Calculated properties

With the study of a defect (r2SCAN+rVV10, against HSE06's band edges, with one trapped carrier's self-interaction removed), we obtain for an Ag substitutional on Mg in ordered Mg0.5Zn0.5Se [P-4m2] a ΔHf of the defect at EF = E_VBM + Eg/2 in its most favorable growth limit of 0.40 eV.

With r2SCAN, we obtain for NiInO3 [Pnma] a crystal elongation from the Wulff construction of 1.01, a degree of flatness of the equilibrium particle shape of 1.16, a surface energy weighted by Wulff facet area fractions of 1.331 J m-2, a formation energy of a 5-nanometer particle of -1.305 eV per atom and a sphericity of the equilibrium crystal shape of 0.92.

Calculations on CaReN3 [C2/c] with HSE06 yield a formation energy of -0.5 eV per atom.

With r2SCAN, we obtain for Zr5Sn3B [P63/mcm] a density ρ of 7.40 g cm⁻³, an energy relative to the most stable decomposition products of -32 meV per atom, a cohesive energy (E_coh) of 5.68 eV per atom and a DOS(EF) of 0.54 per eV per atom.

Calculations on the N interstitial in BiSbTe3 [R3m] with a hydrogen-like model (on r2SCAN+rVV10's band mass) (remark: a hydrogen-like estimate) yield a defect acceptor level above the valence band edge of 0.00 eV.

Calculations on a (011) slab of NiAuIn [Imma] (nonmagnetic calculation) with r2SCAN yield a vacuum work function of 4.3 eV.

With r2SCAN, we obtain for Ba2AgAl7 [P4mm] a total magnetic moment per atom of 0.0 μ_B/atom.

Calculations on TiGa3 [Pm-3m] with r2SCAN yield a formation energy of -0.3 eV per atom.

With r2SCAN, we obtain for TiW8 [R-3] (slab: large) a ΔE_ads(H2O) at the r²SCAN level of -0.85 eV, a ΔE_ads(NH3) at the r²SCAN level of -1.12 eV and a ΔEad(H2O) − ΔEad(NH3) from DFT with r²SCAN of 0.262 eV.

Calculations on a (33-1) slab of RbYBr4 [C2/c] with r2SCAN+rVV10 yield a γ_surf of 0.2 J m-2.

Calculations on Bi4O7 [P-1] with r2SCAN yield a cell volume per atom of 16 A^3/atom. Measurements on it find a volume of 15.47 Å³/atom (diffraction).

Calculations on rhombohedral Sb2Te3 [R-3m] with QSGW yield a calculated energy gap of 0.5 eV. When Sb2Te3 (R-3m) is measured, the band gap is 0.3 eV (rhombohedral).

Calculations on Zr2AlN MAX phase (compare: mixture) with BEEF-vdW against the same mixture relaxed again yield a formation energy from competing phases (BEEF-vdW) of 40 meV per atom.

With the study of a defect (r2SCAN, against HSE06's band edges), we obtain for the Ni interstitial in Cu2SiTe2Se [Cmc21] a ΔHf of the defect at EF = E_VBM + Eg/2 in its most favorable growth limit of 1.40 eV and a formation energy of the interstitial with the Fermi level at midgap, referenced to the pure element of 0.75 eV.

With r2SCAN, we obtain for LiIr4Al3 [Im-3m] a cell volume per atom of 13 A^3/atom.

Calculations on the B interstitial in Co2AlSi2 [P-3m1] with r2SCAN (remark: with one Al atom pushed out of its site) yield a volume occupied by a single inserted B atom of 0.0 Å3.

Calculations on La4Mg7Ge6 [C2/m] with r2SCAN (remark: the magnetic order is undecided) yield a total magnetic moment per atom of 0.1 μ_B/atom.

Calculations on the H interstitial in Mg14AlSb [P-6m2] with r2SCAN (remark: sensitive to the k-mesh) yield an E_bind (single H interstitial) of -0.05 eV.

With HSE06, we obtain for K2PbO2 [P-1] a calculated lowest direct bandgap of 2.73 eV.

With r2SCAN, we obtain for Ti3TaAl2C2 [P3m1] a cell volume per atom of 14 A^3/atom.

With B3LYP, we obtain for In7Ga25O48 [Cm] (no spin) a calculated energy gap of 3.5 eV.

Calculations on the Al interstitial in YMg4Pd [Pmma] with r2SCAN yield a change in total magnetization of the cell upon insertion of one Al atom of 0.00 μ_B.

With r2SCAN, we obtain for the dilute limit of P doping in Hf4Zr3N8 [C2/m] a solution energy of P on the N site of 1.24 eV, a N-site substitutional solution enthalpy of P at solute saturation of 1.65 eV and a misfit volume of substitutional phosphorus on the nitrogen sublattice of 9.2 Å3.

With the study of doping limits (r2SCAN, against HSE06's band edges), we obtain for K4ZnP2 [R-3m] a depth of the n-type pinning level below the bottom of the conduction band of -0.76 eV, a p-type doping limit above the VBM of 0.72 eV and a lower of the n-type and p-type doping limits of -0.76 eV.